* Zn-MOF-74 with Ni substituted at 3 of the six metal sites and F on the linker rings: PBE-D4 −ΔE_ads(PH₃) 98.8 kJ mol⁻¹, ρ 1.36 g/cm^3, largest cavity diameter (LCD) 11.2 Å, largest free sphere diameter 9.7 Å
* cubic calcium indium oxide (Fd3̄m, No. 227): HSE06 calculated Eg 3.6 eV [lab value: CaIn2O4 (Pnma): band gap 3.2 eV (powder, approximate, RuO2-loaded photocatalyst)]
* cubic Ca₂PdAu (Fm3̄m, No. 225): r2SCAN net spin moment 0.0 μ_B/atom
* CsHf3ZrN5 (P63mc): r²SCAN+rVV10 mean atomic volume 14 Å³/atom
* monoclinic Rh₂SnSbP₂ (P2₁, No. 4): the learned potential PET-MAD, at its own relaxed structure and not DFT's mean atomic volume of the MLFF-optimized structure 18.61 Å³/atom, MLIP formation energy (MLIP-relaxed structures) -0.589 eV atom⁻¹, energy relative to competing phases from a machine-learning potential at its own optimized geometries 19 meV atom⁻¹
* SnS, doped with 10^19.4 cm⁻³ Na, grown at 380 °C with anion share 1 and 10^−4 bar of hydrogen, annealed at 350 °C: HSE (33% exact exchange) defect energies in mass action (remark: hydrogen from H2 or its compound with the anion, whichever gives it the lower chemical potential) log10 of the hole concentration in cm⁻³ 19.40, log10 of the compensating charge density in e/cm³ 14.56, log₁₀ of the solute saturation concentration in cm⁻³ 19.37, dopant supersaturation 0.00776 eV
* 2H-SnS2 (P-3m1): r²SCAN+rVV10 ρ 4.39 g/cm^3, energy relative to the most stable decomposition products -86 meV atom⁻¹, E_coh 3.73 eV atom⁻¹ [lab value: density 4.5 g/cm³ (berndtite, synthetic), cohesive energy 3.49 eV per atom (heats of formation)]
* orthorhombic NaGaIBr (010) (Cmcm, No. 63): r²SCAN+rVV10 surface energy γ 0.2 J/m²
* orthorhombic germanium(II) oxide (Pca2₁, No. 29): r²SCAN+D4 net spin moment 0.0 μ_B/atom
* 2H-molybdenum(IV) selenide (P6₃/mmc, No. 194): optB86b-vdW ΔHf -0.7 eV atom⁻¹ [lab value: formation enthalpy -234.2 kJ/mol (powder, 298.15 K, fluorine-combustion calorimetry)]
* monoclinic CuFeInO₄ (Cm, No. 8): r²SCAN+U ρ 6.04 g/cm^3, energy relative to the most stable decomposition products 86 meV atom⁻¹
* Th3Si2 (P4/mbm), (100) surface: PBE vacuum work function 3.0 eV